Crystal & Space group & System & Method & Remark & Result & observed \\
\hline
monoclinic Sn$_2$Cu$_3$Ag$_3$ & No. 6 & ε$_{biax}$ = +3% in the (001) plane, all other strains zero & PET-OMAD-S (machine-learned potential) & - & energy relative to the unstrained cell 17.99 meV/atom; mean in-plane stress, positive in tension 5.432 GPa & - \\
monoclinic IrPdGeSi & No. 6 & - & SevenNet-0 (machine-learned potential) & - & bulk modulus 140 GPa & - \\
tetragonal HZO & No. 115 & - & vdW-DF & - & volume 12 Å³ per atom & - \\
wurtzite lithium chloride & - & uniaxially strained by +1.6% along [0001] & DFT-PBEsol & - & mean electronic relative permittivity 2.485 & unstrained LiCl (Fm-3m): electronic permittivity = 2.78 \\
PtLi3Sn4 & P2/m & - & PET-OMAD-S (machine-learned potential) & doubtful: it relaxed to a cell whose proportions differ from the given one's by over 8% & lowest optical phonon at the zone centre (negative if imaginary) -46.60 cm⁻¹ & - \\
monoclinic CuLaSTe & No. 14 & (010) plane strained biaxially by -0.75% & DFT-r2SCAN & - & longest distance from La to its first shell of neighbours 3.669 Å; strain normal to the (010) plane 0.486 % & - \\
Li7TaAs4 & C2/c & - & PET-OMat-S+D3(BJ) (machine-learned potential) & - & energy of formation -0.7 eV per atom & - \\
orthorhombic GeSiO$_4$ & No. 18 & (100) plane strained biaxially by +2.4% & DFT-PBEsol & - & static permittivity 14 & - \\
monoclinic GaInYN$_3$ & No. 12 & - & DFT-PBEsol & - & hole mass (harmonic mean over directions) 0.658 m_e & - \\
Nb3TaO8 & C222 & -1% biaxial strain in the (100) plane & DFT-r2SCAN & doubtful & density of states within about 0.4 eV of the Fermi level 0.181 states/eV per atom & - \\
MnNiCo6 & P4/mmm & - & DFT (LDA) & doubtful & energy of formation 0.0 eV per atom & - \\
Sr2BiTaO6 & I4/m & - & DFT-PBE & - & hole mass (harmonic mean over directions) 0.468 m_e & - \\